Computed values

[PET-OMat-S (machine-learned potential)] intermetallic Ni8AgAl3 (space group P-6m2) (remark: without LO-TO splitting): ω_max(Γ) = 345 cm⁻¹
[EAM (force field)] intermetallic TaWCo6 (space group Pmm2), +2% biaxial strain in the (001) plane: strain energy per atom = 7.658 meV atom⁻¹, average in-plane normal stress (+ tensile, − compressive) = 4.895 GPa
[HLE17] YbSbO4 (space group I4_1/amd): CBM effective mass = 0.45 m_e
[MACE-MPA-0 (machine-learned potential)] Ca2LaYMg4Si4 (space group C2/m): mean atomic volume = 22.7 Å^3/atom
[HSE06] sodium gallium oxide (NaGaO2) (space group R-3m): mean atomic volume = 12.3 Å^3/atom; vs measured: NaGaO2 (Pna21): volume = 13.12 Å³/atom (diffraction)
[EAM (force field)] intermetallic CoPt7 (space group I4/mmm), +0.8% biaxial strain in the (001) plane: strain energy per atom = 1.445 meV atom⁻¹, average in-plane normal stress (+ tensile, − compressive) = 1.962 GPa
[r2SCAN] scandium manganese cadmium carbide (Sc2MnCdC) (space group P4/mmm) (remark: not the ground state; doubtful): C33 = 360.4 GPa, C44 = 73.89 GPa, polycrystalline Poisson's ratio ν (Hill average) = 0.235, aggregate compressional wave velocity V_P = 6.520 km s⁻¹, shear sound speed (polycrystalline) = 3.837 km s⁻¹, elastic-constant Debye temperature T_D = 503.7 K
[BLYP] indium lead zirconium oxide (In2PbZrO6) (space group R3) (remark: doubtful: it includes the strain energy of another functional's geometry): formation energy = -2.07 eV per atom
[LDA] W2MoSe4Te2 (space group P3m1), +1.5% biaxial strain in the (0001) plane, other dimensions held: CBM effective mass = 0.38 m_e
[DD-r2SCANH] LaYGeN2O2 (space group P3m1): computed energy gap = 3.33 eV
[PBEsol] potassium vanadium nitride (KVN2) (space group Fd-3m): mean atomic volume = 17.2 Å^3/atom
[HSE06] ordered Al0.25In0.75S (space group Cc): computed energy gap = 2.08 eV